First-principles data

| crystal | symmetry | system | experiment | functional | remark | calculated VBM–CBM gap [eV] |
|---|---|---|---|---|---|---|
| rhombohedral Sn₄SSe₂Te | R3m | - | - | HSE06 | doubtful: the cells may differ in a second way, such as a distortion that only some of them made, so their differences needn't come from the stated change | 0.34 |
| orthorhombic Hf₃NbCN₃ | Amm2 | - | - | HSE06 | - | 0.00 |
| rhombohedral NaAg₂TlCl₆ | R3 | - | - | RS-DDH | - | 2.78 |
| K2TlCl3 | Immm | +1.5% biaxial strain in the (100) plane, other dimensions held | - | DSH | - | 6.64 |
| cubic TaIrGe | F-43m | on the lattice of TaIrSi | unstrained TaIrGe (cubic half-Heusler (LiAlSi-type), F-43m): band gap = 1.64 eV (ceramic, 300 K, UV-vis diffuse reflectance) | HSE06 | - | 1.60 |
| LiMg2GaS4 | I-42m | - | - | AM05 | - | 3.26 |
| tetragonal Cd₃Pd | I4/mmm | - | - | PBEsol | - | 0.00 |
| ZnGaAlS2O2 | C2 | - | - | HSE06 | - | 2.51 |
| cubic InN | F-43m | +2.4% uniaxial strain along [111], other dimensions held | unstrained InN (zincblende, F-43m): band gap = 0.61 eV (direct) | optB88-vdW | - | 0.00 |
| tetragonal CuHg₂GaS₄ | I-4 | - | - | LDA | - | 0.00 |
| wurtzite AlP | - | at 1.5 GPa | AlP (cubic, F-43m) at ambient pressure: band gap = 2.42 eV | r2SCAN0 | - | 3.57 |
| orthorhombic PdCdAu₂ | F222 | - | - | WC | - | 0.00 |
| orthorhombic ZnThN₂ | Pmmn | - | - | RS-DDH | - | 1.34 |
| tetragonal KNaCdTe₂ | I-4m2 | - | - | HSE06 | - | 1.74 |
| cubic Ta₃InB | Pm-3m | - | - | PBEsol | - | 0.00 |
| monoclinic GaTeCl | P2₁/m | - | - | DD-PBE0 | - | 2.07 |
| monoclinic CdMgZnTe₃ | Cm | - | - | HSE06 | - | 2.31 |
| tetragonal InNbO₄ | I-4m2 | - | - | HSE06 | - | 3.42 |
| L12 Mn₃Ge | Pm-3m | -2.4% uniaxial strain along [001] | unstrained Mn3Ge (phase not stated): band gap = 0 eV (a metal, no gap) | HSE06 | - | 0.00 |
| triclinic Sc₄GaB₃O₁₂ | P-1 | - | - | PBEsol | - | 3.54 |
| orthorhombic ZrPt₂In | Pmmm | - | - | HISS | - | 0.00 |
| PtRh2 | Cmcm | - | - | LDA | - | 0.00 |
| orthorhombic CsRb₃Sr₂Ca₂As₄ | Fmm2 | - | - | r2SCAN0 | - | 2.59 |
| Ba3Hf2ZrO9 | Cmmm | - | - | HISS+SOC | - | 5.76 |